First-principles data

At the LDA level, PtNiSiGe (space group Pm, #6) ((1,1) superlattice) shows a cell volume per atom of 14 A^3/atom.

At the SevenNet-0 (machine-learned potential) level, MgCdZn2O4 (space group P3m1) (1 + 1 superlattice) shows a cell volume per atom of 13 A^3/atom.

According to MACE-MPA-0 (machine-learned potential), Ba2CuO2Te (space group P4/mmm) has a cell volume per atom of 22 A^3/atom.

At the Stillinger-Weber (force field) level, ordered Cd₀.₅Zn₀.₂₅Hg₀.₂₅Se₀.₅Te₀.₅ (space group Pc, #7) ((2,2) superlattice) shows a cell volume per atom of 29 A^3/atom.

At the PBE level, Li₂CuAgF₄ (space group P3̄m1, #164) ((2,2) superlattice) shows a cell volume per atom of 11 A^3/atom.

According to SevenNet-0 (machine-learned potential), Ta₄NbVN₆ (space group P6̄, #174) ((1,1) superlattice) has a cell volume per atom of 11 A^3/atom.

At the MACE-MPA-0 (machine-learned potential) level, Hf3CN (space group R32) shows a cell volume per atom of 14 A^3/atom.

At the PET-OMAD-S (machine-learned potential) level, TiZrGe (space group Cmcm) shows a cell volume per atom of 18 A^3/atom.

At the PBEsol+D3(BJ) level, Rb₂KAuO (space group P4/mmm, #123) shows a cell volume per atom of 29 A^3/atom.

According to PET-OMAD-S (machine-learned potential), TiTaMo (space group Imma) has a cell volume per atom of 16 A^3/atom.

At the SevenNet-l3i5 (machine-learned potential) level, ordered MgTe₀.₅Se₀.₅ (space group P4/mmm, #123) ((3,3) superlattice) shows a cell volume per atom of 24 A^3/atom.

According to PET-MAD-S 1.6 (machine-learned potential), ordered NaMgSb₀.₅As₀.₅ (space group Pmma, #51) ((1,1) superlattice) has a cell volume per atom of 25 A^3/atom.

According to rev-vdW-DF2, ordered Hf₀.₂₅Zr₀.₂₅Ti₀.₅Ge (space group Pmm2, #25) ((1,1) superlattice) has a cell volume per atom of 18 A^3/atom.

At the r2SCAN level, Pb₅SnS₆ (space group C2/m, #12) shows a cell volume per atom of 26 A^3/atom.

At the PET-OMat-S (machine-learned potential) level, MnCoPtNi (space group P4/mmm, #123) shows a cell volume per atom of 13 A^3/atom.

According to PET-OMAD-S (machine-learned potential), ordered Hf₀.₅Ti₀.₅Si₀.₅Ge₀.₅ (space group Pm, #6) has a cell volume per atom of 16 A^3/atom.

According to PET-OMAD-S+D3(BJ) (machine-learned potential), ordered In₀.₅Al₀.₅N (space group P3m1, #156) has a cell volume per atom of 13 A^3/atom.

At the PET-OMat-S (machine-learned potential) level, GaAlSe₃ (space group Cc, #9) shows a cell volume per atom of 26 A^3/atom.

According to PET-OMat-S+D3(BJ) (machine-learned potential), ordered WSe₁.₅Te₀.₅ (space group P3m1, #156) has a cell volume per atom of 21 A^3/atom.

At the PET-OMAD-S (machine-learned potential) level, Nb₆GaSb (space group P4̄m2, #115) ((2,2) superlattice) shows a cell volume per atom of 17 A^3/atom.

According to PET-OMat-S (machine-learned potential), rhombohedral Ni₃Se₂ has a cell volume per atom of 15 A^3/atom. In experiments on it, the volume is 15.22 Å³/atom (diffraction).

At the PBEsol level, ZnCdO2 (space group P-4m2) shows a cell volume per atom of 14 A^3/atom.

At the PET-OMat-S (machine-learned potential) level, CoNiCu (space group Imm2, #44) shows a cell volume per atom of 11 A^3/atom.

According to LDA, TlGaSeTe (space group R3m) has a cell volume per atom of 29 A^3/atom.